DFT results

- MnO₂ (manganese dioxide) [No. 102]: PET-OMat-S (machine-learned potential) volume per atom 9.8 Å^3/atom [experiment: MnO2 (P42/mnm): volume = 9.25 Å³/atom (diffraction)]
- ordered Sn₀.₁Si₀.₄Ge₀.₅ [No. 160], -1.6% uniaxial strain along [0001]: PET-OMAD-S (machine-learned potential) volume per atom 22.4 Å^3/atom
- beta-lanthanum: PBEsol volume per atom 34.1 Å^3/atom [experiment: volume = 37.13 Å³/atom (diffraction)]
- ordered CoGe₀.₅Si₀.₅ [No. 11]: PBE (remark: doubtful) volume per atom 12.5 Å^3/atom
- As2O3 [Fdd2]: PET-MAD-S 1.6 (machine-learned potential) (remark: doubtful: it relaxed to a cell whose proportions differ from the given one's by over 8%) volume per atom 19.0 Å^3/atom [experiment: As2O3 (P21/c): volume = 16.34 Å³/atom (298 K, diffraction)]
- Hf₃Ti₂Ge₃ [No. 193]: PBEsol volume per atom 17.2 Å^3/atom
- Pu2C3-type lutetium sesquicarbide: r2SCAN volume per atom 12.8 Å^3/atom
- LaScB₂Te₆ [No. 148]: MACE-MPA-0 (machine-learned potential) (remark: doubtful: it relaxed to a cell whose proportions differ from the given one's by over 8%) volume per atom 32.8 Å^3/atom
- ordered Cd₀.₅Zn₀.₅S [No. 160]: PET-OMat-S (machine-learned potential) volume per atom 23.1 Å^3/atom
- hcp Co [P63/mmc]: SevenNet-0 (machine-learned potential) volume per atom 10.8 Å^3/atom [experiment: volume = 11.08 Å³/atom (diffraction)]
- CaZn2P2 [P-3m1], -2% uniaxial strain along [0001]: PBEsol+D3(BJ) volume per atom 17.6 Å^3/atom [experiment: unstrained CaZn2P2 (P-3m1): volume = 19.31 Å³/atom (diffraction)]
- bismoclite (bismuth oxychloride): PBE+D3 volume per atom 19.1 Å^3/atom [experiment: volume = 18.59 Å³/atom (diffraction)]